Simulation summary

Cd8SeTe7 (P-42m), on the lattice of Hg8SeTe7
functional: GW (G0W0@r2SCAN)
computed bandgap energy: 1.56 eV

fluorite thorium dioxide, -2.25% uniaxial strain parallel to [111]
functional: PET-MAD-S 1.6+D3(BJ) (machine-learned potential)
mean atomic volume: 14.5 Å³ per atom
observed: unstrained ThO2 (Fm-3m): volume = 14.63 Å³/atom (diffraction)

NbSbS (Immm, No. 71)
functional: HSE06 hybrid DFT
near-Fermi-level density of states (DOS, window half-width ≈ 0.2 eV): 0.618 states/eV per atom

MgTi₅ (P-6m2, No. 187), under 15 GPa
functional: r2SCAN meta-GGA
remark: without LO-TO splitting
highest optical phonon frequency at Γ: 341 1/cm

B₂CSe (I-42d, No. 122)
functional: DFT-LDA
directionally averaged hole effective mass (harmonic mean): 0.354 m0

Ga₂Al₂As₃Sb (Fmm2, No. 42)
functional: r2SCAN meta-GGA
heat of formation: -0.45 eV/atom

molybdenum phosphide (P-6m2, No. 187)
functional: OFR2
mean atomic volume: 14.3 Å³ per atom
observed: volume = 14.35 Å³/atom (diffraction)

Sc2Ge (P4/nmm)
functional: r2SCAN+rVV10
near-Fermi-level density of states (DOS, window half-width ≈ 0.2 eV): 0.608 states/eV per atom

NbO-type tungsten mononitride, +2% (001) biaxial strain
functional: HSE06 hybrid DFT
computed bandgap energy: 0.00 eV

AgAuSn (I4mm, No. 107)
functional: HSE06 hybrid DFT
computed bandgap energy: 0.00 eV

Ni₇Al (I4/mmm, No. 139), +0.75% (100) biaxial strain
functional: MS-B86bl
net spin moment: 0.45 μB per atom

SnGeSTe (Pm, No. 6), +1% (100) biaxial strain
functional: DFT (PBEsol)
strain energy: 1.162 meV atom⁻¹
⟨σ_∥⟩ (tension positive): 0.681 GPa

CoRh2Ni (I-4m2)
functional: r2SCAN meta-GGA
computed bandgap energy: 0.00 eV

In₂AlPSb₂ (I-4m2, No. 119)
functional: DFT-LDA
lowest Γ-point phonon frequency excluding acoustic modes (imaginary reported as negative): 49.84 1/cm

Mg₃Zr (P4/mmm, No. 123)
functional: r2SCAN meta-GGA
mean atomic volume: 22.2 Å³ per atom

Ba2Zn2SiPb (Amm2)
functional: r2SCAN+rVV10
computed bandgap energy: 0.00 eV